Calculated properties

We ran r²SCAN+U on titanium(IV) oxide-II and found that its mean atomic volume is 10.3 Å^3/atom. Measurements on TiO2 (P42/mnm) find a volume of 10.41 Å³/atom (diffraction).

When Na₂PtS₂ (space group Cmc2₁) is calculated with DD-r²SCANH with spin-orbit coupling, the smallest vertical gap relative to the band gap Eg, both from DD-r2SCANH is 0.49 eV.